Simulation summary

CoPdP [P4/nmm, no. 129]
functional: DFT (LDA)
remark: without LO-TO splitting
highest Γ-point phonon frequency: 471 cm^-1

HfZrPb [P4/nmm, no. 129], cell parameters taken from HfZrSn
functional: DFT-r2SCAN
remark: without LO-TO splitting
highest Γ-point phonon frequency: 190 cm^-1

LaTlSe2 [R-3m, no. 166]
functional: DFT-PBEsol
remark: without LO-TO splitting
highest Γ-point phonon frequency: 153 cm^-1

YCd2BiO6 [R3, no. 146]
functional: SevenNet-0 (machine-learned potential)
remark: without LO-TO splitting
highest Γ-point phonon frequency: 593 cm^-1

Ti2TaW3 [Cmmm]
functional: DFT-HSE06
remark: without LO-TO splitting
highest Γ-point phonon frequency: 258 cm^-1

Rb2CaMgF6 [Fm-3m, no. 225]
functional: DFT-PBEsol
remark: without LO-TO splitting
highest Γ-point phonon frequency: 470 cm^-1

LiCd2AlSe4 [I-4, no. 82]
functional: DFT-r2SCAN
remark: without LO-TO splitting
highest Γ-point phonon frequency: 368 cm^-1

In3Ga5P2As6 [R3m, no. 160], pressurized to 3 GPa
functional: DFT-PBEsol
remark: without LO-TO splitting
highest Γ-point phonon frequency: 364 cm^-1

NaLi2LaBi2 [P-3m1, no. 164]
functional: PET-OMat-S (machine-learned potential)
remark: without LO-TO splitting
highest Γ-point phonon frequency: 318 cm^-1

SnSi3CGe3 [Pmm2]
functional: DFT-HSE06
remark: without LO-TO splitting
highest Γ-point phonon frequency: 733 cm^-1

Zr3Zn [Pm-3m, no. 221]
functional: WC
remark: without LO-TO splitting
highest Γ-point phonon frequency: 203 cm^-1

Nb2W2CN3 [Pmm2]
functional: PET-OMAD-S (machine-learned potential)
remark: without LO-TO splitting
highest Γ-point phonon frequency: 639 cm^-1

AgHBrI [Pm, no. 6]
functional: DFT-PBEsol
remark: without LO-TO splitting
highest Γ-point phonon frequency: 1842 cm^-1

In7As4Sb3 [R3m, no. 160]
functional: DFT-PBEsol
remark: without LO-TO splitting
highest Γ-point phonon frequency: 208 cm^-1

cinnabar CdTe [P3_121, no. 152], +1.2% (10-10) biaxial strain
functional: DFT-r2SCAN
remark: without LO-TO splitting
highest Γ-point phonon frequency: 156 cm^-1
experiment: unstrained CdTe (F-43m): highest zone-centre phonon 141 cm⁻¹ (Raman scattering)

CaMgGe [P4/nmm, no. 129]
functional: DFT-HSE06
remark: without LO-TO splitting
highest Γ-point phonon frequency: 297 cm^-1